- tetragonal FSeY (I4/mmm): r²SCAN density 4.06 g/cm³, energy above competing phases 64 meV/atom, cohesive energy 5.66 eV/atom
- monoclinic PdS6Ta2 (C2/m): HSE06+D3 calculated band gap 0.19 eV; vs observed: PdS6Ta2 (C2/m): band gap 0.82 eV (nanostructure, 3 layers)
- tetragonal Pd4Si4Ta5 (I4/m): GGA-PBE density 11.85 g/cm³, energy above competing phases 31 meV/atom, cohesive energy 6.26 eV/atom, states at Fermi level 0.65 per eV per atom
- TaVC2 (I41/amd): r²SCAN density 10.38 g/cm³, energy above competing phases 66 meV/atom, cohesive energy 7.54 eV/atom, states at Fermi level 0.40 per eV per atom